First-principles data

- NaBrF2 (space group P63/mmc), external pressure of 4 GPa: r²SCAN change in volume -10.08 %
- Ba2CaNbO6 (space group C2/m): r²SCAN volume 15.4 Å³ per atom
- H2Pb2SOI2 (space group Cm): optPBE-vdW energy of formation -0.83 eV per atom
- scheelite-type ScVO4, (001) in-plane biaxial strain of +1.5%: SG4 volume 10.5 Å³ per atom [experiment: unstrained ScVO4 (I41/amd): volume = 11.72 Å³/atom (diffraction)]
- Sc2InAlN4 (space group P2/m): PBEsol theoretical band gap 1.38 eV
- Cu2NiSiO4 (space group P2/m), under uniaxial strain of +1.6% in the [001] direction: r2SCAN+SOC largest spin moment on one atom 1.616 μB, largest orbital moment on one atom, in size 0.078 μB
- NbSi3CGe3 (space group Amm2): HSE06 lowest optical phonon at the zone centre (negative if imaginary) -73.15 cm⁻¹
- MgW4AlC2 (space group P-6m2): LDA density of states within about 0.2 eV of the Fermi level 0.540 states/eV per atom
- Hf2SSe2Te (space group P3m1): rVV10 volume 26.6 Å³ per atom
- Cd2SeTe (space group I-42d): PET-OMat-S+D3(BJ) (machine-learned potential) volume 31.6 Å³ per atom
- GaPO2S2 (space group P1): MS2 hole mass (harmonic mean over directions) 1.327 m_e
- La2Y2GePTe2 (space group P2/m): optPBE-vdW volume 29.7 Å³ per atom
- LaCuSi3 (space group Fmm2): HSE03 volume 17.8 Å³ per atom
- MoPt2 (space group Immm), (100) in-plane biaxial strain of +0.8%: OFR2 volume 15.1 Å³ per atom [experiment: unstrained MoPt2 (Immm): volume = 14.77 Å³/atom (diffraction)]
- ordered HgS0.2Se0.8 (space group I4/mmm): vdW-DF-C09 density of states within about 0.2 eV of the Fermi level 0.445 states/eV per atom
- KPtO6I (space group P312): r²SCAN lattice constant a 5.184 Å, lattice constant c 6.018 Å, density 5.419 g/cm³, mean distance to the nearest neighbour 2.013 Å
- CsCuClI (space group Cmcm): MACE-MPA-0 (machine-learned potential) volume 35.3 Å³ per atom
- Li2TlAsCl6 (space group R-3): PBEsol (remark: without LO-TO splitting) top optical phonon 321 cm⁻¹
- Na3TeF (space group Pm-3m), under uniaxial strain of +3.6% in the [111] direction: PBEsol volume 20.7 Å³ per atom
- Zn4SeS3Cl4 (space group P1): PBEsol energy of formation -0.76 eV per atom
- Ti2NbAl9 (space group P-3m1): HSE06 theoretical band gap 0.00 eV
- ordered Sc0.5Al0.5N (space group R-3m), under uniaxial strain of -0.8% in the [11-20] direction: r²SCAN (remark: without LO-TO splitting) top optical phonon 706 cm⁻¹
- Zr6AlSn (space group P4/mmm): SCAN (remark: doubtful: it includes the strain energy of another functional's geometry) energy of formation -0.38 eV per atom
- Cd3Al3Sb3S2O (space group Cm): HISS theoretical band gap 0.27 eV